First-principles data

Q: What does DFT-r2SCAN give for tribarium diantimonide (P-3m1)?
A: The average volume per atom is 44.9 Å³ per atom.

Q: What does HSE06+D3 give for lead(II) oxide (Cmc2<sub>1</sub>)?
A: The average volume per atom is 18.8 Å³ per atom.
Experimentally, PbO (P4/nmm) has a volume of 19.67 Å³/atom (182 K, diffraction).

Task: estimate the r2SCAN+U result for Mo<sub>2</sub>Cs<sub>3</sub>Cl<sub>9</sub> (R3m).
Answer: total magnetic moment per atom 0.00 μ_B/atom

Q: What does DFT-r2SCAN give for Na<sub>2</sub>CdC<sub>2</sub>O<sub>6</sub> (R-3)?
A: The average volume per atom is 11.5 Å³ per atom.

Q: What does DFT-r2SCAN give for CrZr<sub>2</sub>H<sub>6</sub> (I4/mmm)?
A: The average volume per atom is 8.5 Å³ per atom.

Q: What does DFT-PBE give for Au<sub>6</sub>USrSi<sub>2</sub> (P4mm)?
A: The maximum local magnetic moment is 2.58 μ_B, the net magnetization is 0.00 T, the magnitude of the spin polarization at the Fermi level is 0.0 % and the min(E<sub>non</sub>-FM) − E<sub>FM</sub> is -120 meV per magnetic atom.

Task: estimate the r2SCAN+rVV10 result for V<sub>4</sub>Cs<sub>2</sub>O<sub>11</sub> (C2).
Answer: total magnetic moment per atom 0.00 μ_B/atom

Task: estimate the DFT-PBE result for ZrPd2Zn (Fm-3m).
Answer: shear modulus G 23 GPa and elastic modulus (E) 65 GPa

Task: estimate the r2SCANh result for ZnMgSeS (I2<sub>1</sub>2<sub>1</sub>2<sub>1</sub>).
Answer: average volume per atom 22.7 Å³ per atom

Q: What does DFT-r2SCAN give for LaH<sub>2</sub>S<sub>2</sub>I (P2<sub>1</sub>/m)?
A: The calculated band gap is 2.75 eV.

Q: What does r2SCAN+rVV10 give for demicheleite-(I) (bismuth sulfoiodide) (Pnma)?
A: The density is 6.60 g cm⁻³, the E<sub>compound</sub> − E<sub>competing</sub> phases is -21 meV per atom and the cohesive energy per atom is 2.86 eV/atom.
As measured, it has a density of 6.87 g/cm³ (298 K, X-ray).

Q: What does r2SCAN+rVV10 give for Ta<sub>3</sub>HfTe (P4/nmm)?
A: The density is 13.53 g cm⁻³, the E<sub>compound</sub> − E<sub>competing</sub> phases is 61 meV per atom, the cohesive energy per atom is 7.11 eV/atom and the density of states at the Fermi level is 0.77 per eV per atom.

Task: estimate the DFT-r2SCAN result for TaTiN<sub>3</sub> (Cmcm).
Answer: average volume per atom 9.9 Å³ per atom

Q: What does DFT-r2SCAN give for orthorhombic yttrium indium oxide?
A: The total magnetic moment per atom is 0.00 μ_B/atom.

Task: estimate the DFT-r2SCAN result for platinum(II,IV) oxide (Pm-3n).
Answer: calculated band gap 0.00 eV

Task: estimate the DFT-HSE06 result for HgPb<sub>2</sub>Cl<sub>6</sub> (P-1).
Answer: calculated band gap 3.77 eV

Task: estimate the r2SCAN+rVV10 result for magnesium carbonate (P6<sub>3</sub>/mmc).
Answer: calculated band gap 4.25 eV

Q: What does r2SCAN+rVV10 give for Tb<sub>8</sub>Ba<sub>3</sub>C<sub>4</sub>Cl<sub>14</sub> (P-3)?
A: The average volume per atom is 25.4 Å³ per atom.

Task: estimate the DFT-r2SCAN result for NaCrO<sub>5</sub>S (C2/c).
Answer: density 3.50 g cm⁻³, E<sub>compound</sub> − E<sub>competing</sub> phases 142 meV per atom and cohesive energy per atom 4.57 eV/atom

Q: What does DFT-r2SCAN give for Ga<sub>4</sub>Sr<sub>3</sub>O<sub>9</sub> (P-1)?
A: The total magnetic moment per atom is 0.00 μ_B/atom.

Q: What does DFT-HSE06 give for PtI<sub>3</sub>Cl (P-1)?
A: The calculated band gap is 1.40 eV.

Q: What does r2SCAN+U, with Eu³⁺ and U = 5 eV give for Ac<sub>3</sub>EuO<sub>4</sub>Se<sub>2</sub> (P3m1) (U: 5, valence: 3)?
A: The r2SCAN+U bandgap with 4f electrons treated as valence is 0.46 eV.

Task: estimate the DFT-r2SCAN result for Ag2ZrF8 (I422).
Answer: calculated band gap 1.39 eV

Q: What does r2SCAN+rVV10 give for Mg2AlV2O6 (C2/m)?
A: The average volume per atom is 9.6 Å³ per atom.

Q: What does DFT-r2SCAN give for vanadium(V) oxide (R-3m)?
A: The density is 2.76 g cm⁻³, the E<sub>compound</sub> − E<sub>competing</sub> phases is 46 meV per atom and the cohesive energy per atom is 5.79 eV/atom.
As measured, V2O5 (Pmmn) has a density of 3.36 g/cm³ (293 K) and a cohesive energy of 5.6292 eV per atom (0 K).

Q: What does DFT-HSE06 give for Cu<sub>3</sub>CsSe<sub>2</sub> (C2/m)?
A: The calculated band gap is 1.18 eV.

Q: What does DFT-r2SCAN give for CoVO3 (P-1)?
A: The average volume per atom is 9.8 Å³ per atom.

Q: What does DFT-r2SCAN give for TiGe3 (Cmcm)?
A: The density is 6.58 g cm⁻³, the E<sub>compound</sub> − E<sub>competing</sub> phases is 150 meV per atom, the cohesive energy per atom is 4.26 eV/atom and the density of states at the Fermi level is 0.30 per eV per atom.

Task: estimate the PBE0 result for BeCaH<sub>4</sub> (Cmcm).
Answer: calculated band gap 5.38 eV

Q: What does r2SCAN+rVV10 give for InBa<sub>3</sub>O (Pm-3m)?
A: The density is 5.49 g cm⁻³, the cohesive energy per atom is 3.87 eV/atom and the density of states at the Fermi level is 0.694 per eV per atom.

Task: estimate the optB88-vdW result for α-GeTe (R3m).
Answer: average volume per atom 28.4 Å³ per atom
Experimentally, GeTe (Fm-3m) has a volume of 26.81 Å³/atom (diffraction).

Task: estimate the r2SCAN+rVV10 result for Hf<sub>3</sub>TeSe<sub>6</sub> (P2<sub>1</sub>/m).
Answer: total magnetic moment per atom 0.00 μ_B/atom